Simulation summary

[PET-OMAD-S (machine-learned potential)] theta-Al₂O₃: average volume per atom = 9 A^3/atom [experiment: volume 9.37 Å³/atom (diffraction)]